1. MgAl2Se2S2 (space group C2): LDA heat of formation -1.19 eV per atom
2. monoclinic As2 Ga1 In5 Sb4 (space group Pm), +1% [010] uniaxial strain: r2SCAN a 7.104 Å, lattice parameter b 4.124 Å, unit-cell parameter c 10.60 Å, D_calc 6.851 g/cm³, average nearest-neighbor distance 2.884 Å, shortest Sb–neighbor distance in the first coordination shell 2.971 Å
3. monoclinic HfO2 (space group P21/c), +3% shear strain between [010] and [001]: PBEsol calculated E_g^dir 4.049 eV [experiment: unstrained HfO2 (monoclinic, P21/c): smallest direct gap = 5.61 eV (powder, 300 K, diffuse reflectance)]
4. AgCd2AlS4 (space group I-42m): TASK orientationally averaged effective hole mass (harmonic average) 1.494 m_e
5. monoclinic strontium lanthanum tungsten oxide Sr2LaWO6 (space group C2/m), (001)-plane biaxial strain: -0.5%: CHGNet 0.3.0 (machine-learned potential) volume per atom 15.4 A^3/atom
6. L21 HfCo2Ga: PBEsol+SOC magnetization M 0.24 Bohr magnetons per atom [experiment: saturation moment per atom = 0.15 μB]
7. orthorhombic RbNa2Bi intermetallic (space group Pmmn): MACE-MPA-0 (machine-learned potential) volume per atom 38.3 A^3/atom
8. tetragonal sodium gold zirconium telluride NaAu3ZrTe4 (space group P-42m): DD-r²SCANH calculated E_g^dir 1.391 eV
9. monoclinic Al1 Ga1 Mg1 S3 Se1 (space group Cc): MACE-MPA-0 (machine-learned potential) transverse acoustic velocity v_T in polycrystalline form 2.545 km s⁻¹, Debye temperature derived from elastic moduli 294.2 K
10. cubic Y2ZnIn intermetallic (space group Fm-3m): LDA DOS within ~0.2 eV of E_F 0.752 states/eV per atom, avg. Fermi velocity v_F 3.081 10⁵ m/s
11. rhombohedral zinc tin trioxide (ZnSnO3) (space group R32): PBEsol (remark: doubtful) average high-frequency dielectric constant 4.868, directionally averaged long-wavelength refractive index 2.206
12. TaIr (space group Pm-3m): PET-OMat-S (machine-learned potential) (remark: without LO-TO splitting) top zone-centre optical mode 77 cm⁻¹
13. SrNb2Se6 (space group P-31m): r2SCAN orientationally averaged effective hole mass (harmonic average) 0.480 m_e, optical transition energy (median) 2.034 eV
14. hexagonal NbTaAl intermetallic (space group P63/mmc): rVV10 calculated VBM–CBM gap 0.00 eV
15. hexagonal manganese niobium gallium carbide MnNbGaC (space group P-6m2): PET-OMat-S (machine-learned potential) bulk modulus K 149 GPa
16. trigonal Cd8 S1 Se7 (space group P3m1): PBEsol volume per atom 27.8 A^3/atom